Simulation summary

formula  symmetry  system  theory  remark  top zone-centre optical mode [1/cm]  observed
ordered Sr0.5Ca0.5O2  C2  -  r2SCAN meta-GGA  without LO-TO splitting  886  -
Hf2Ge  I4/mcm  -0.5% [110] uniaxial strain  DFT (PBEsol)  without LO-TO splitting  259  -
α-Li2O  -  -  DFT-LDA  without LO-TO splitting  567  highest zone-centre phonon = 520 cm⁻¹ (antifluorite, powder, Raman spectroscopy)
ordered InP0.2As0.2Sb0.6  Imm2  -  r2SCAN meta-GGA  without LO-TO splitting  280  -